First-principles data

GGA-PBE gives TiRuTe in F-43m, #216 an elastic constant C44 of 53.23 GPa, a Poisson's ratio (Hill average) of 0.336, a longitudinal speed of sound in a polycrystal of 5.237 km/s, a transverse speed of sound in a polycrystal of 2.605 km/s and an elastic Debye temperature of 324.8 K.
PET-OMat-S (machine-learned potential) predicts that Sr2MnPtO6 in P4/mmm has an elastic constant C44 of 67.66 GPa.
MACE-MPA-0 (machine-learned potential) predicts that GaBNP in P3m1 has an elastic constant C44 of 44.96 GPa, a Poisson's ratio (Hill average) of 0.258, a Vickers hardness (empirical estimate) of 9.024 GPa, a longitudinal speed of sound in a polycrystal of 6.540 km/s, a transverse speed of sound in a polycrystal of 3.736 km/s and an elastic Debye temperature of 537.3 K.
SevenNet-0 (machine-learned potential) gives PbGe7 in P3m1, #156 an elastic constant C44 of 9.23 GPa.
LDA gives TlGaSe2 in I4/mcm, #140 an elastic constant C44 of 17.82 GPa, a Poisson's ratio (Hill average) of 0.292, a longitudinal speed of sound in a polycrystal of 2.938 km/s, a transverse speed of sound in a polycrystal of 1.591 km/s and an elastic Debye temperature of 182.9 K.
PET-MAD-S 1.6 (machine-learned potential) gives PbSi7C8 in P3m1, #156 an elastic constant C44 of 119.0 GPa, a Poisson's ratio (Hill average) of 0.194, a longitudinal speed of sound in a polycrystal of 9.110 km/s, a transverse speed of sound in a polycrystal of 5.615 km/s and an elastic Debye temperature of 822.2 K.
PET-MAD-S 1.6 (machine-learned potential) gives TlCuTiN2 in P-4m2 an elastic constant C44 of 11.81 GPa.
PET-OMat-S (machine-learned potential) predicts that beta-Si3N4 in P63/m, #176 (P63 before optimization) has an elastic constant C44 of 95.03 GPa and an energy relative to the P63/m structure of 0.00 meV/atom. When it is measured, the C44 is 124 GPa (β).
PET-OMat-S+D3(BJ) (machine-learned potential) predicts that W2Mo2Se5Te3 in P3m1, #156 has an elastic constant C44 of 18.73 GPa and a Poisson's ratio (Hill average) of 0.243.
MACE-MPA-0 (machine-learned potential) predicts that Ga3AlP3Sb in P3m1 has an elastic constant C44 of 32.28 GPa, a Poisson's ratio (Hill average) of 0.285, a Vickers hardness (empirical estimate) of 5.184 GPa, a longitudinal speed of sound in a polycrystal of 5.309 km/s, a transverse speed of sound in a polycrystal of 2.911 km/s and an elastic Debye temperature of 339.3 K.
PET-OMat-S (machine-learned potential) gives MnTi2PbO6 in R3, #146 an elastic constant C44 of 28.76 GPa, a Poisson's ratio (Hill average) of 0.334, a longitudinal speed of sound in a polycrystal of 5.261 km/s, a transverse speed of sound in a polycrystal of 2.627 km/s and an elastic Debye temperature of 382.2 K.
r²SCAN gives Ag in Fm-3m an elastic constant C44 of 45.91 GPa. In experiments on it, the C44 is 46.1 GPa.
PET-OMAD-S (machine-learned potential) gives ZrTa3Si4C8 in I-4m2, #119 an elastic constant C44 of 52.13 GPa.
GGA-PBEsol predicts that MgLu2In in Fm-3m, #225 has an elastic constant C44 of 63.67 GPa and a Poisson's ratio (Hill average) of 0.294.
EAM (force field) predicts that PtNiCu in P3m1 has an elastic constant C44 of 47.09 GPa, a Poisson's ratio (Hill average) of 0.359, a longitudinal speed of sound in a polycrystal of 4.032 km/s, a transverse speed of sound in a polycrystal of 1.890 km/s and an elastic Debye temperature of 274.8 K.
MACE-MPA-0 (machine-learned potential) predicts that W3Ag in R-3m, #166 has an elastic constant C44 of 51.53 GPa, a Poisson's ratio (Hill average) of 0.374, a longitudinal speed of sound in a polycrystal of 4.504 km/s, a transverse speed of sound in a polycrystal of 2.021 km/s and an elastic Debye temperature of 269.6 K.